DFT results

PET-OMAD-S (machine-learned potential) run on SnGe2SeTe2 (P3m1, no. 156) finished: GH = 25.46 GPa, Young's modulus (Voigt–Reuss–Hill average) = 62.89 GPa, C11 = 81.28 GPa, C12 = 20.33 GPa, C13 = 27.02 GPa, C33 = 50.57 GPa
LDA run on ordered Sn0.5Ge0.5S (Cm, no. 8) finished: GH = 34.22 GPa, Young's modulus (Voigt–Reuss–Hill average) = 85.08 GPa, Poisson's ratio (Voigt–Reuss–Hill average) = 0.243, vL (polycrystal) = 4.459 km s⁻¹, polycrystalline transverse sound velocity = 2.597 km s⁻¹, θD from the mean sound velocity = 311.4 K
SevenNet-l3i5 (machine-learned potential) run on TaNbAsP (Cm, no. 8) finished: GH = 89.25 GPa, Young's modulus (Voigt–Reuss–Hill average) = 230.2 GPa
MACE-MPA-0 (machine-learned potential) run on antiperovskite Fe3AlC finished: GH = 118.3 GPa, Young's modulus (Voigt–Reuss–Hill average) = 300.0 GPa, C11 = 400.7 GPa, C12 = 122.3 GPa, C44 = 106.2 GPa, Poisson's ratio (Voigt–Reuss–Hill average) = 0.268
MACE-MPA-0+D3(BJ) (machine-learned potential) run on 1T-SnSSe finished: GH = 19.48 GPa, Young's modulus (Voigt–Reuss–Hill average) = 48.67 GPa, C11 = 109.7 GPa, C12 = 37.78 GPa, C13 = 8.33 GPa, C33 = 30.37 GPa
EAM (force field) run on Co4Pd3Ni (Amm2, no. 38) finished: GH = 52.61 GPa, Young's modulus (Voigt–Reuss–Hill average) = 143.5 GPa
PET-OMAD-S (machine-learned potential) run on CuAu-ordered In0.5Ga0.5Sb finished: GH = 22.72 GPa, Young's modulus (Voigt–Reuss–Hill average) = 57.87 GPa, ΔE relative to P3m1 = -10.05 meV per atom, Poisson's ratio (Voigt–Reuss–Hill average) = 0.274, Vickers hardness (empirical model) = 3.430 GPa, vL (polycrystal) = 3.596 km s⁻¹
PBEsol run on Pb2STe (R-3m) finished: GH = 29.09 GPa, Young's modulus (Voigt–Reuss–Hill average) = 73.51 GPa, C11 = 89.29 GPa, C12 = 27.37 GPa, C13 = 40.21 GPa
CHGNet 0.3.0 (machine-learned potential) run on SrZrO3 (Pm-3m), on the lattice of SrRuO3 finished: GH = 82.23 GPa, Young's modulus (Voigt–Reuss–Hill average) = 226.3 GPa, C11 = 583.0 GPa, C12 = 164.1 GPa, C44 = 38.72 GPa, Poisson's ratio (Voigt–Reuss–Hill average) = 0.376 [expt.: unstrained SrZrO3 (Pnma): Poisson's ratio = 0.25; unstrained SrZrO3 (perovskite, Pnma): Young's modulus = 170 GPa]
rigid-ion Morse (force field) run on akimotoite (MgSiO3) (R-3) finished: GH = 76.75 GPa, Young's modulus (Voigt–Reuss–Hill average) = 202.9 GPa, C11 = 361.6 GPa, C12 = 154.0 GPa, C13 = 81.87 GPa, C33 = 353.9 GPa [expt.: shear modulus = 132 GPa (akimotoite), C11 = 472 GPa (ilmenite, single crystal), C12 = 168 GPa (ilmenite, single crystal), C13 = 78 GPa (single crystal, Brillouin spectroscopy at room conditions), C33 = 382 GPa (ilmenite structure, 298 K); MgSiO3 (phase not stated): Young's modulus = 90 GPa (ceramic)]
PET-OMat-S (machine-learned potential) run on LiMnAs (P4/nmm) finished: GH = 35.61 GPa, Young's modulus (Voigt–Reuss–Hill average) = 90.09 GPa, Poisson's ratio (Voigt–Reuss–Hill average) = 0.265, vL (polycrystal) = 4.681 km s⁻¹, polycrystalline transverse sound velocity = 2.647 km s⁻¹, θD from the mean sound velocity = 356.2 K
SevenNet-l3i5 (machine-learned potential) run on Sc2AlN3 (I4/mmm, no. 139) finished: GH = 136.8 GPa, Young's modulus (Voigt–Reuss–Hill average) = 338.4 GPa, C11 = 410.3 GPa, C12 = 103.5 GPa, C13 = 137.2 GPa, C33 = 355.7 GPa
PET-MAD-S 1.6+D3(BJ) (machine-learned potential) run on Al7P3Sb4 (R3m, no. 160) finished: GH = 33.26 GPa, Young's modulus (Voigt–Reuss–Hill average) = 84.79 GPa, C11 = 109.5 GPa, C12 = 39.70 GPa, C13 = 34.61 GPa, C33 = 128.6 GPa
SevenNet-0 (machine-learned potential) run on Ni (Fm-3m) finished: GH = 83.36 GPa, Young's modulus (Voigt–Reuss–Hill average) = 222.6 GPa, C11 = 292.4 GPa, C12 = 191.7 GPa, C44 = 116.9 GPa [expt.: shear modulus = 76 GPa (electroformed), Young's modulus = 205 GPa (fcc, 288 K), C11 = 247 GPa (fcc, 300 K), C12 = 147.3 GPa (single crystal, 293 K, adiabatic), C44 = 124 GPa (298 K)]
GFN1-xTB (tight binding) run on rock salt BN finished: GH = 285.6 GPa, Young's modulus (Voigt–Reuss–Hill average) = 683.1 GPa, ΔE relative to R3m = 1696 meV per atom, Poisson's ratio (Voigt–Reuss–Hill average) = 0.196 [expt.: BN (cubic, F-43m): Poisson's ratio = 0.15; BN (h-BN, P63/mmc): Young's modulus = 84 GPa (ceramic, 298 K); BN (zincblende, F-43m): shear modulus = 410 GPa (ceramic, resonance ultrasound spectroscopy with micromechanics correction)]
PET-OMat-S (machine-learned potential) run on TaNb3VN5 (Cm, no. 8) finished: GH = 214.8 GPa, Young's modulus (Voigt–Reuss–Hill average) = 528.1 GPa, Poisson's ratio (Voigt–Reuss–Hill average) = 0.229, vL (polycrystal) = 8.209 km s⁻¹, polycrystalline transverse sound velocity = 4.864 km s⁻¹, θD from the mean sound velocity = 729.7 K
PET-MAD-S 1.6 (machine-learned potential) run on trigonal Te (P3121, no. 152) finished: GH = 8.05 GPa, Young's modulus (Voigt–Reuss–Hill average) = 20.96 GPa, C11 = 22.51 GPa, C12 = 8.96 GPa, C13 = 17.65 GPa, C33 = 45.07 GPa [expt.: shear modulus = 15.7 GPa (A8), Young's modulus = 41.2 GPa (A8), C11 = 34.4 GPa (single crystal), C12 = 8.45 GPa (single crystal), C13 = 25.7 GPa (trigonal, single crystal, 298 K), C33 = 70.8 GPa (single crystal)]
PET-OMat-S (machine-learned potential) run on FeSi-type OsSi (P213, no. 198) finished: GH = 67.19 GPa, Young's modulus (Voigt–Reuss–Hill average) = 181.8 GPa, C11 = 233.3 GPa, C12 = 191.8 GPa, C44 = 139.6 GPa, Poisson's ratio (Voigt–Reuss–Hill average) = 0.353
PET-OMat-S (machine-learned potential) run on YAlAs2 (P4/mmm, no. 123), constrained to the ScAlAs2 lattice finished: GH = 42.54 GPa, Young's modulus (Voigt–Reuss–Hill average) = 113.4 GPa, C11 = 191.4 GPa, C12 = 109.9 GPa, C13 = 49.07 GPa, C33 = 222.9 GPa
PET-OMat-S+D3(BJ) (machine-learned potential) run on InGa3TeSe3 (P3m1, no. 156) finished: GH = 15.10 GPa, Young's modulus (Voigt–Reuss–Hill average) = 38.45 GPa, C11 = 69.26 GPa, C12 = 21.47 GPa, C13 = 12.88 GPa, C33 = 36.64 GPa
PBE run on TiO2 (Fd-3m, no. 227) finished: GH = 17.23 GPa, Young's modulus (Voigt–Reuss–Hill average) = 48.62 GPa, Poisson's ratio (Voigt–Reuss–Hill average) = 0.410, vL (polycrystal) = 7.967 km s⁻¹, polycrystalline transverse sound velocity = 3.105 km s⁻¹, θD from the mean sound velocity = 359.7 K [expt.: TiO2 (phase not stated): shear modulus = 115 GPa, Young's modulus = 283 GPa (298 K, isotropic average from single-crystal elastic constants); TiO2 (rutile, P42/mnm): Poisson's ratio = 0.27, longitudinal speed of sound = 9.2 km/s (polycrystal), transverse speed of sound = 5.15 km/s (polycrystal), Debye temperature = 758 K]
rigid-ion Morse (force field) run on ordered Sn0.75Si0.25O2 (C2, no. 5) finished: GH = 62.02 GPa, Young's modulus (Voigt–Reuss–Hill average) = 164.3 GPa, Poisson's ratio (Voigt–Reuss–Hill average) = 0.325, vL (polycrystal) = 6.452 km s⁻¹, polycrystalline transverse sound velocity = 3.288 km s⁻¹, θD from the mean sound velocity = 474.5 K
SevenNet-0 (machine-learned potential) run on HfZrVO6 (P3m1) finished: GH = 80.88 GPa, Young's modulus (Voigt–Reuss–Hill average) = 215.9 GPa, C11 = 333.6 GPa, C12 = 165.4 GPa, C13 = 172.7 GPa, C33 = 277.8 GPa
MACE-MPA-0 (machine-learned potential) run on Ba2AlTaO6 (P4/mmm, no. 123) finished: GH = 96.42 GPa, Young's modulus (Voigt–Reuss–Hill average) = 237.7 GPa, C11 = 284.6 GPa, C12 = 96.75 GPa, C13 = 100.2 GPa, C33 = 191.3 GPa